formula; symmetry; case; method; remark; result; experiment
Zn3SSe2; Cc, #9; -; DFT (r2SCAN); -; average volume per atom 21.6 Å³/atom; -
BiSbAlS4I; Cm, #8; -; DFT-LDA; -; electron band mass 0.40 m₀; -
Y2RhAuAl4; Amm2; -; AM05; -; formation energy from the elements -0.76 eV per atom; -
ordered Sn0.875Ge0.125; Cm, #8; -; DFT (r2SCAN); -; "cell length a 16.94 Å; cell length b 4.553 Å; cell length c 7.887 Å; mass density 5.569 g cm⁻³; mean NN distance 2.755 Å; β angle of the conventional unit cell 117.7 degrees"; -
La3NbO7; Cmcm, #63; -; hybrid DFT (HSE06); -; average volume per atom 14.9 Å³/atom; volume = 15.01 Å³/atom (diffraction)
ZrHfNbN3; P3m1, #156; ε_biax = -2.25% in the (0001) plane; DFT (PBEsol); -; "DOS near EF (about ±0.2 eV) 0.338 states/eV per atom; mean biaxial stress (tension positive) -11.04 GPa"; -
NaC2S2; C2/m, #12; -; DFT (r2SCAN); -; "frequency of the lowest Γ-point optical mode (negative values denote imaginary frequencies) 63.16 cm^-1; average electronic part of the relative permittivity 4.322; static refractive index n(0) averaged over directions 2.079"; -
Cd3Se2Te; P3m1, #156; -; DFT (PBEsol); -; frequency of the lowest Γ-point optical mode (negative values denote imaginary frequencies) 27.15 cm^-1; -
Mg2ScZrAu2In2; P-4m2, #115; -; WC; -; DOS near EF (about ±0.2 eV) 0.357 states/eV per atom; -
PdSb2; Pnnm; +2.4% uniaxial strain along [010], other dimensions held; PET-OMAD-S (machine-learned potential); -; frequency of the lowest Γ-point optical mode (negative values denote imaginary frequencies) 67.82 cm^-1; -
Ba3Sc2Cu2O5Te2; I4/mmm, #139; -; DFT (r2SCAN); -; theoretical minimum direct energy gap 1.594 eV; -
NaGeSb; P3m1, #156; -; PET-MAD-S 1.6+D3(BJ) (machine-learned potential); -; average volume per atom 26.6 Å³/atom; -
SiC; Imm2, #44; at a pressure of 8 GPa; DFT (PBEsol); -; average volume per atom 10.8 Å³/atom; SiC (24-layer polytype, R3m) at ambient pressure: volume = 10.37 Å³/atom (diffraction)
LiO; Immm, #71; -; DFT (r2SCAN); -; average volume per atom 8.4 Å³/atom; LiO (P63/mmc): volume = 8.37 Å³/atom (diffraction)
SrPdH4; Immm, #71; -; DFT-LDA; -; "transverse sound velocity vt of the polycrystalline aggregate 2.018 km/s; ΘD (elastic) 298.6 K"; -
FeIr2Rh2; Cm; -; DFT (PBEsol); not the ground state; average volume per atom 13.3 Å³/atom; -
ScBiS3; R3c, #161; +1.6% strain applied along the [1-100] axis; PET-OMAD-S (machine-learned potential); -; "ΔE vs. the undeformed cell 1.037 meV per atom; uniaxial stress σ (positive in tension) 0.919 GPa"; -
GaAsO3; R3m; -; DFT (PBEsol); -; electron band mass 0.36 m₀; -
Ru5Ge; P2/m; -; DFT (r2SCAN); -; formation energy from the elements 0.09 eV per atom; -
Ag2SnTe3; Imm2, #44; -; DFT (r2SCAN); -; formation energy from the elements -0.16 eV per atom; -
ZrPdAuAl; Imm2, #44; -; DFT (r2SCAN); doubtful: the cell and its end members may not have kept one structure; ZrAu2Al–ZrPd2Al mixing energy (Fm-3m endmembers as reference) -5.159 meV per atom; -
TaWGeSi3; P4mm, #99; ε_biax = +1.6% in the (100) plane; rev-vdW-DF2; -; theoretical band gap 0.00 eV; -
BaIn2; Imma, #74; -; DFT (PBEsol); -; "electron-phonon mass enhancement parameter λ 0.193; electronic mean free path ℓ at 300 K 14.13 nm"; -
RuIr2Si2; P-3m1, #164; -; vdW-DF-cx; -; DOS near EF (about ±0.2 eV) 0.562 states/eV per atom; -
Si2CN4; Aea2, #41; -1.2% strain applied along the [100] axis; HISS; without LO-TO splitting; maximum zone-center phonon frequency (no LO-TO splitting) 2395 cm^-1; -
Zr2C; R-3m; -; HSEsol; -; average volume per atom 16.8 Å³/atom; -
ordered AlP0.5Sb0.5; R3m, #160; -; MACE-MPA-0 (machine-learned potential); -; average volume per atom 24.8 Å³/atom; -
ordered PdNi2Zn0.5Cd2.5; I4/mmm, #139; at a pressure of 6 GPa; PBEsol+DMFT; -; "largest screened d-shell local moment in the paramagnetic phase 0.061 μB; largest instantaneous d-shell moment m_inst 0.887 μB; quasiparticle mass enhancement 1.243"; -
Y2FeZnC; P4/mmm; +3.6% uniaxial strain along [110], other dimensions held; DFT (PBEsol); without LO-TO splitting; maximum zone-center phonon frequency (no LO-TO splitting) 746 cm^-1; -
ordered KNa0.5Li0.5Te; P-4m2, #115; -; DSH; -; theoretical band gap 3.85 eV; -
PbSi6C7; R3m, #160; -; PET-OMAD-S (machine-learned potential); -; "VRH shear modulus G 137.8 GPa; Young's modulus (Voigt–Reuss–Hill average) 333.5 GPa; C11 402.7 GPa; C12 106.3 GPa; C13 60.87 GPa; C33 460.8 GPa"; -
Rb4AuI2Cl; P2/m, #10; -; r2SCAN+D4; -; formation energy from the elements -1.54 eV per atom; -